Q: What does MACE-MPA-0 (machine-learned potential) give for IrRh2Co2Cu3 [Fmmm] (remark: without LO-TO splitting)?
A: The highest-frequency Γ mode without LO–TO splitting is 255 1/cm.

Q: What does MACE-MPA-0 (machine-learned potential) give for CoAu3Sn4 [P-3m1] (remark: without LO-TO splitting)?
A: The highest-frequency Γ mode without LO–TO splitting is 202 1/cm.

Task: estimate the optPBE-vdW result for C10H16N4O4 [P21/c] (remark: without LO-TO splitting).
Answer: highest-frequency Γ mode without LO–TO splitting 3124 1/cm

Q: What does HSE06+D3 give for CClN [Pmmn] (remark: without LO-TO splitting)?
A: The highest-frequency Γ mode without LO–TO splitting is 2350 1/cm.
As measured, it has a highest zone-centre phonon of 2210 cm⁻¹ (polycrystal, 78 K, Raman).

Task: estimate the DFT (PBEsol) result for NbRuCoTi [F-43m] (remark: not the ground state; without LO-TO splitting).
Answer: highest-frequency Γ mode without LO–TO splitting 243 1/cm

Q: What does PET-OMat-S (machine-learned potential) give for Hf4TiMo [Amm2] (remark: without LO-TO splitting)?
A: The highest-frequency Γ mode without LO–TO splitting is 173 1/cm.

Q: What does DFT (PBEsol) give for MnCd2 [P4/mmm] (remark: not the ground state; without LO-TO splitting)?
A: The highest-frequency Γ mode without LO–TO splitting is 230 1/cm.

Q: What does PET-OMAD-S+D3(BJ) (machine-learned potential) give for Ca3Ga3Sn2VO14 [P321] (remark: without LO-TO splitting)?
A: The highest-frequency Γ mode without LO–TO splitting is 746 1/cm.

Task: estimate the PET-OMat-S (machine-learned potential) result for Au4Pb [I4/mmm] (remark: without LO-TO splitting).
Answer: highest-frequency Γ mode without LO–TO splitting 136 1/cm

Q: What does PET-OMat-S (machine-learned potential) give for RbKCuP [P21/m] (remark: without LO-TO splitting)?
A: The highest-frequency Γ mode without LO–TO splitting is 328 1/cm.

Task: estimate the PET-MAD-S 1.6 (machine-learned potential) result for Hg2PoTe [P4/mmm] (+1% uniaxial strain along [110]) (remark: without LO-TO splitting).
Answer: highest-frequency Γ mode without LO–TO splitting 114 1/cm

Task: estimate the DFT (PBEsol) result for BaPbCoGe2 [I4mm] (remark: without LO-TO splitting).
Answer: highest-frequency Γ mode without LO–TO splitting 221 1/cm

Q: What does r2SCAN meta-GGA give for PbGe3 [P-4m2] (remark: without LO-TO splitting)?
A: The highest-frequency Γ mode without LO–TO splitting is 244 1/cm.

Q: What does DFT (PBEsol) give for HfNbInC [P-3m1] (remark: without LO-TO splitting)?
A: The highest-frequency Γ mode without LO–TO splitting is 632 1/cm.

Task: estimate the DFT (PBEsol) result for Sc6O [P-31m] (remark: without LO-TO splitting).
Answer: highest-frequency Γ mode without LO–TO splitting 379 1/cm

Task: estimate the HSE06 hybrid DFT result for La3Rh2CdGa2 [Amm2] (remark: without LO-TO splitting).
Answer: highest-frequency Γ mode without LO–TO splitting 181 1/cm